DFT results

| Formula | Symmetry | System | Method | Result | observed |
|---|---|---|---|---|---|
| CrB-type TaB | - | +0.75% uniaxial strain along [001] | GGA-PBEsol | volume per atom 11.1 Å^3/atom | unstrained TaB (Cmcm): volume 11.21 Å³/atom (diffraction) |
| γ-TiCu | P4/nmm | +3% biaxial strain in the (110) plane | r²SCAN | strain perpendicular to the (110) plane -2.212 % | - |